monoclinic BaLaBi2Sb2 (No. 8) was studied in AM05 (remark: doubtful: it includes the strain energy of another functional's geometry), where its heat of formation equals -0.60 eV/atom. Within PBE+D3(BJ), cubic Na3SbO4 (No. 217) is found to have an electron effective mass m* of 0.40 m_e. rhombohedral ScAlN2 (No. 166) was studied in PBEsol, where its cell volume per atom equals 9.8 Å³ per atom. orthorhombic NiSi (No. 62) was studied in r2SCAN, where its cell volume per atom equals 11.9 Å³ per atom. As measured, it has a volume of 12.09 Å³/atom (diffraction).